When WSSe (P3m1) is measured, the optical gap is 1.84 eV (film, 1 layer, photoluminescence band centre). Calculations on a freestanding sheet of WSSe (#164) (1L) with PW91 yield a theoretical electronic band gap of 1.8 eV.